Within DFT (r2SCAN), La3N4H3 [I4mm] is found to have a computed minimum vertical gap between the valence and conduction bands of 1.18 eV.
Ca6Cd2As2S5 [R-3m] was studied in hybrid DFT (HSE06), where its computed minimum vertical gap between the valence and conduction bands equals 2.13 eV.
Mg3V2O8 [R-3m] was studied in hybrid DFT (HSE06), where its computed minimum vertical gap between the valence and conduction bands equals 5.16 eV, its theoretical density equals 3.53 g/cm3 and its signed distance to the hull of all other phases (positive above) equals 20 meV atom⁻¹. Experimentally, Mg3V2O8 (Cmce) has an optical gap of 3.85 eV (fundamental absorption boundary, optical absorption). Experimentally, Mg3V2O8 (orthorhombic, Cmce) has a density of 3.473 g/cm³ (calculated from X-ray cell).
Li3TaO4 [Pmn21] was studied in hybrid DFT (HSE06), where its computed minimum vertical gap between the valence and conduction bands equals 7.24 eV. In experiments on Li3TaO4 (alloy, Fm-3m), the smallest direct gap is 4.95 eV (diffuse reflectance).
Within hybrid DFT (HSE06), CaIr2P2 [P3221] is found to have a computed minimum vertical gap between the valence and conduction bands of 0.73 eV and a computed E_gap with SO coupling of 0.57 eV.
AgMgGaTe3 [Cm] was studied in hybrid DFT (HSE06), where its computed minimum vertical gap between the valence and conduction bands equals 1.09 eV and its computed E_gap with SO coupling equals 0.97 eV.
NiSe6I2 [P-1] was studied in hybrid DFT (HSE06), where its computed minimum vertical gap between the valence and conduction bands equals 1.56 eV and its computed E_gap with SO coupling equals 1.54 eV.
Within hybrid DFT (HSE06), Rb2Cd2BrCl5 [Pmc21] is found to have a computed minimum vertical gap between the valence and conduction bands of 3.36 eV and a computed E_gap with SO coupling of 3.33 eV.
monoclinic LaBiOS2 was studied in hybrid DFT (HSE06), where its computed minimum vertical gap between the valence and conduction bands equals 1.28 eV and its computed E_gap with SO coupling equals 0.82 eV. Experimentally, LaBiOS2 (layered BiS2-type, P4/nmm) has a band gap of 1.1 eV (ceramic, 300 K, ultraviolet photoemission).
Rb2Si4O9 [P63/m] was studied in hybrid DFT (HSE06), where its computed minimum vertical gap between the valence and conduction bands equals 7.03 eV.
Ba2PbZrO6 [R-3] was studied in hybrid DFT (HSE06), where its computed minimum vertical gap between the valence and conduction bands equals 3.78 eV.
Within hybrid DFT (HSE06), SbB3S6 [P-1] is found to have a computed minimum vertical gap between the valence and conduction bands of 3.25 eV and a computed E_gap with SO coupling of 3.19 eV.
LaMoB4 [Pbam] was studied in hybrid DFT (HSE06), where its computed minimum vertical gap between the valence and conduction bands equals 0.57 eV.
Within hybrid DFT (HSE06), Sn3GeO8 [P21/c] is found to have a computed minimum vertical gap between the valence and conduction bands of 2.90 eV and a computed E_gap with SO coupling of 2.91 eV.
CuAlSeS [I212121] was studied in hybrid DFT (HSE06), where its computed minimum vertical gap between the valence and conduction bands equals 2.66 eV and its computed E_gap with SO coupling equals 2.64 eV.
Within hybrid DFT (HSE06), Ga2Mo3O12 [R-3] is found to have a computed minimum vertical gap between the valence and conduction bands of 5.21 eV.
TlSbO3 [Fd-3m] was studied in hybrid DFT (HSE06), where its computed minimum vertical gap between the valence and conduction bands equals 1.30 eV.
GeAs2O7 [P-1] was studied in hybrid DFT (HSE06), where its computed minimum vertical gap between the valence and conduction bands equals 4.77 eV and its computed E_gap with SO coupling equals 4.71 eV.
Within hybrid DFT (HSE06), BeS2O7 [P-421m] is found to have a computed minimum vertical gap between the valence and conduction bands of 8.14 eV.
MgAl2S4 [P4122] was studied in hybrid DFT (HSE06), where its computed minimum vertical gap between the valence and conduction bands equals 3.43 eV. Experiment gives MgAl2S4 (Pnma) a band gap of 4.33 eV (single crystal, 13 K, optical absorption).
Within HSE06+D3, In2SnS [I-42d] is found to have a computed minimum vertical gap between the valence and conduction bands of 0.45 eV, a computed E_gap with SO coupling of 0.36 eV, a theoretical density of 5.33 g/cm3 and a signed distance to the hull of all other phases (positive above) of 118 meV atom⁻¹.
Na2CdOsN4 [I-42m] was studied in hybrid DFT (HSE06), where its computed minimum vertical gap between the valence and conduction bands equals 2.21 eV.
AcB3O6 [R-3c] was studied in r²SCAN+rVV10, where its computed minimum vertical gap between the valence and conduction bands equals 5.76 eV.
Within hybrid DFT (HSE06), Ca5Bi2O2 [Imma] is found to have a computed minimum vertical gap between the valence and conduction bands of 1.63 eV.
Within hybrid DFT (HSE06), SrMgCl4 [I41/a] is found to have a computed minimum vertical gap between the valence and conduction bands of 6.71 eV and a computed E_gap with SO coupling of 6.69 eV.
Y3BiO7 [Pnma] was studied in hybrid DFT (HSE06), where its computed minimum vertical gap between the valence and conduction bands equals 3.17 eV.
Within DFT (r2SCAN), Li2CaSn2Te4 [R-3m] is found to have a computed minimum vertical gap between the valence and conduction bands of 1.40 eV.
Within hybrid DFT (HSE06), Gd2VO2Se2 [C2/m] is found to have a computed minimum vertical gap between the valence and conduction bands of 2.42 eV and a computed E_gap with SO coupling of 2.39 eV.
fluorite-type MgF2 was studied in hybrid DFT (HSE06), where its computed minimum vertical gap between the valence and conduction bands equals 9.58 eV. Experimentally, MgF2 (P42/mnm) has a band gap of 12.2 eV.
Within hybrid DFT (HSE06), SrGe3SiO9 [P321] is found to have a computed minimum vertical gap between the valence and conduction bands of 5.46 eV, a computed E_gap with SO coupling of 5.43 eV, a theoretical density of 4.53 g/cm3 and a signed distance to the hull of all other phases (positive above) of 30 meV atom⁻¹.
LiNbIrAl [F-43m] was studied in hybrid DFT (HSE06), where its computed minimum vertical gap between the valence and conduction bands equals 1.52 eV and its computed E_gap with SO coupling equals 0.64 eV.
Within hybrid DFT (HSE06), chalcopyrite CdSnP2 [I-42d] is found to have a computed minimum vertical gap between the valence and conduction bands of 1.20 eV and a computed E_gap with SO coupling of 1.19 eV. Experiment gives CdSnP2 (I-42d) a band gap of 1.17 eV (chalcopyrite, direct, lowest interband transition A) and a band gap of 1.17 eV (chalcopyrite).